Simulation summary

ordered Mo₀.₇₅W₀.₂₅S₂ (Imm2, orthorhombic) (+2% biaxial strain parallel to (010), zero out-of-plane strain) was studied in rev-vdW-DF2, where its theoretical electronic band gap equals 0.66 eV.
As measured, unstrained SiO2 (P42/mnm) has an optical gap of 8.75 eV (single crystal, 290 K, optical absorption threshold). stishovite (SiO2) (P42/mnm) (+3.6% shear strain between [001] and [100]) was studied in GW (G0W0 from PBE), where its theoretical electronic band gap equals 7.51 eV.
Within DFT-PBEsol, ordered Na₀.₅Li₀.₅Se (P6̄m2, hexagonal) is found to have a theoretical electronic band gap of 0.28 eV.
Within PBE0@PBE, ordered Ba₀.₅Ca₀.₅Sb₂O₆ (P3̄1m, trigonal) (biaxial ε∥ = +1.6%, (0001) plane) is found to have a theoretical electronic band gap of 5.06 eV.